DFT results

1. Mn2GeMoO7 (Cm), (001) biaxial strain, ε = -2%: DFT (PBEsol) volume per atom 12.6 Å³ per atom
2. alpha-BiB3O6: DFT (PBE) volume per atom 12.4 Å³ per atom [measured: volume = 11.13 Å³/atom (diffraction)]
3. Sc2FeSi2 (C2/m): DFT (PBE) volume per atom 16.3 Å³ per atom
4. In2GaP2As (P3m1): DFT-LDA volume per atom 24.0 Å³ per atom